B1 HfN; DFT (LDA) (remark: doubtful); mean distance to the nearest neighbour: 2.234 Å
ordered Sn$_{0.5}$Ge$_{0.5}$Te (C2/m), (100) in-plane biaxial strain of +1.5%, no out-of-plane cell relaxation; DFT-PBE (remark: doubtful: the gap is so narrow that the bands may be inverted); hole mass (harmonic mean over directions): 0.095 m_e
YScInN$_{3}$ (P3m1); DFT-PBE (remark: doubtful: it includes the strain energy of another functional's geometry); energy of formation: -1.07 eV per atom
Al$_{3}$As$_{2}$Sb (P3m1), lattice parameters set to Ga$_{3}$As$_{2}$Sb values; SevenNet-l3i5 (machine-learned potential); lowest optical phonon at the zone centre (negative if imaginary): 56.25 cm⁻¹
GeCo (Pm-3m), spin-restricted; DFT (LDA); calculated band gap: 0.00 eV [experiment: GeCo (P213): band gap 0 eV (metallic, no gap)]
wurtzite CdO (P63mc), +1% biaxial strain in the (11-20) plane; DFT-PBE; energy relative to the unstrained cell: 0.856 meV/atom; mean in-plane stress, positive in tension: 0.888 GPa
TiVSi$_{4}$ (F222); PET-MAD-S 1.6 (machine-learned potential); bulk modulus: 152 GPa
Zn3InGaO6 (R3m), +3.6% biaxial strain in the (0001) plane; DFT-PBEsol; volume: 12.3 Å³ per atom
bayerite (H$_{3}$AlO$_{3}$), biaxial ε$_{∥}$ = -2%, (100) plane; PBE0@PBE; calculated band gap: 8.43 eV
SrY$_{2}$Si$_{2}$ (P4mm); DFT-PBE; density: 2.897 g/cm³; mean distance to the nearest neighbour: 2.867 Å; lattice constant a: 5.187 Å; lattice constant c: 6.850 Å; mean distance from the Y site to its 4 nearest neighbours: 2.874 Å
ordered LiTa$_{0.5}$Nb$_{0.5}$O$_{3}$ (P4/mmm); MACE-MPA-0 (machine-learned potential); volume: 12.6 Å³ per atom
ordered Ba$_{0.5}$Sr$_{0.5}$TiO$_{3}$ (Imm2), uniaxial ε_[100] = +2.4%, ε$_{⊥}$ = 0; DFT-PBEsol; calculated band gap: 2.12 eV [experiment: Ba0.5Sr0.5TiO3 (alloy, Pm-3m): optical gap 3.05 eV (film, spin-coated at 5500 rpm on Si, annealed at 850 C, Tauc plot from reflectance)]
Bi$_{3}$Te$_{2}$Se (P3m1); PET-MAD-S 1.6+D3(BJ) (machine-learned potential); bulk modulus: 31 GPa
Fe$_{6}$PtCo (P4/mmm), biaxial ε$_{∥}$ = +3%, (110) plane; DFT-PBE; density of states within about 0.2 eV of the Fermi level: 0.590 states/eV per atom; spin polarisation near the Fermi level: -46.25 %; largest spin moment on one atom: 2.837 μB
MnFePd$_{3}$Ni$_{3}$ (Amm2), biaxial ε$_{∥}$ = +3%, (001) plane; DFT (r2SCAN); density of states within about 0.2 eV of the Fermi level: 0.566 states/eV per atom; spin polarisation near the Fermi level: -51.86 %; largest spin moment on one atom: 3.944 μB
KScN$_{2}$I$_{2}$ (P4/mbm); optB86b-vdW; density of states within about 0.4 eV of the Fermi level: 0.385 states/eV per atom